Computed values

When a neutral Ga monovacancy (V_Ga) (site 1 of 2) in monoclinic Ga3AlB2P6 (Cm) (supercell of 36 atoms) is calculated with GGA-PBE, the mean outward shift of the defect site's first shell of neighbours is -0.269 Å and the largest shift of a host atom is 0.603 Å.

We ran GGA-PBE on In4GaAs5 (Imm2) (remark: doubtful: it includes the strain energy of another functional's geometry) and found that its formation energy is -0.24 eV/atom.

When the (010) surface of Co2AgCu (Cm) (3.9 Å film) is calculated with GGA-PBEsol, the density of states within about 0.2 eV of the Fermi level is 1.042 states/eV per atom, the spin polarisation near the Fermi level is -73.48 % and the largest spin moment on one atom is 1.835 μB.

We ran GGA-PBE on Sb incorporated on the Ge sublattice (Sb_Ge) in a sheet of GeS (5.56% Sb doping) (remark: doubtful) and found that its work function is 3.82 eV.

We ran r2SCAN+D3(BJ) on the (11-20) surface of InGaAs2 (P3m1) (8.4 Å film) and found that its theoretical smallest direct gap is 1.442 eV. When bulk Ga0.5In0.5As (alloy, F-43m) is measured, the band gap is 0.75 eV.

When a neutral H interstitial in CaPbTe2 (P4/mmm) (32-atom cell) is calculated with AM05, the theoretical gap between filled and empty levels is 0.000 eV.

When a neutral Mn monovacancy (V_Mn) in tetragonal LiMnAs (P4/nmm) (supercell of 24 atoms) is calculated with r²SCAN, the density of states within about 0.4 eV of the Fermi level is 0.201 states/eV per atom, the spin polarisation near the Fermi level is 49.28 %, the net spin moment of the cell is 3.079 μB and the largest spin moment on one atom is 3.810 μB.

When MoPt2-type VPt2 (Immm) is calculated with GGA-PBEsol, the formation energy is -0.58 eV/atom. Measurements on VPt2 (Immm) find a formation enthalpy of -111.6 kJ/mol (direct synthesis calorimetry at 1473 K).

When a neutral Ti-on-Mg antisite in geikielite (MgTiO3) (R-3) (40-atom cell) is calculated with DFT-LDA, the net spin moment of the cell is 2 μB and the largest spin moment on one atom is 0.793 μB.

When a sheet of AlGa5Te3Se3 is calculated with PET-OMAD-S (machine-learned potential) (remark: doubtful: the cell and its end members may not have kept one structure), the energy of mixing from Al2TeSe and Ga2TeSe as such sheets is 7.006 meV/atom.

We ran revPBE on a (110)-oriented surface of tetragonal SrPdCdGa2 (P4/nmm) (slab thickness = 6.6 Å) (remark: doubtful: it includes the strain energy of another functional's geometry) and found that its surface energy is 0.81 J/m2.

We ran GGA-PBE on orthorhombic BaPbO3 and found that its volume is 16.4 Å³/atom. Experimentally, it has a volume of 15.44 Å³/atom (diffraction).

We ran PW91 on a (010)-oriented surface of beta-LiAsSe2 (slab thickness = 13.5 Å) and found that its theoretical band gap is 0.67 eV. As measured, bulk LiAsSe2 (Cc) has an optical gap of 1.06 eV (at an unstated temperature).

When the (100) surface of ZrGa3 (I4/mmm) (7.8 Å film) is calculated with WC (remark: doubtful: it includes the strain energy of another functional's geometry), the surface energy is 1.69 J/m2.

We ran GGA-PBEsol on cubic ordered In0.75Ga0.25Sb (P-43m) and found that its formation energy is -0.08 eV/atom.

When a 2D form of monoclinic Sn3Ge5S3Se5 (Pm) (2 layers thick) is calculated with DFT-LDA (remark: doubtful), the electron affinity is 4.31 eV.

When a 2D form of monoclinic BiSb5Te9 (Cm) (2 layers thick) is calculated with HSEsol, the ionization potential is 5.17 eV.

We ran GGA-PBEsol on a neutral Cd monovacancy (V_Cd) in defect chalcopyrite CdGa2Se4 (I-4) (35-atom simulation cell, +3% equibiaxial strain parallel to (001)) (remark: doubtful: the moment doesn't fit the electron count, so bands are partly filled on this k-mesh) and found that its net spin moment of the cell is 1.269 μB and its largest spin moment on one atom is 0.126 μB.

We ran GGA-PBEsol on trigonal MgCd2ZnS4 (P3m1) (at a (0001) biaxial strain of +0.5%) and found that its theoretical widest gap near the Fermi level is 1.533 eV and its theoretical gap between filled and empty levels is 1.533 eV.

We ran GGA-PBE on ScTaFeCo (P4mm) and found that its density of states within about 0.4 eV of the Fermi level is 0.686 states/eV per atom, its spin polarisation near the Fermi level is 37.88 % and its largest spin moment on one atom is 0.842 μB.

When antifluorite Mg2Ge is calculated with r2SCAN+D3(BJ), the theoretical widest gap near the Fermi level is 0.417 eV and the theoretical gap between filled and empty levels is 0.417 eV. Experiment gives Mg2Ge (Fm-3m) a band gap of 0.74 eV (extrapolated to 0 K).

When Sn3SiS4Se4 (P1) is calculated with PBEsol+D3 (remark: doubtful: it includes the strain energy of another functional's geometry), the energy of mixing from SiSSe and SnSSe in the P1 structure is -12.75 meV/atom.

We ran mBJ on orthorhombic SiTeS (I212121) and found that its hole mass (harmonic mean over directions) is 0.905 m_e.

When rock-salt ScN (Fm-3m) is calculated with DFT-LDA, the density of states within about 0.4 eV of the Fermi level is 0.040 states/eV per atom.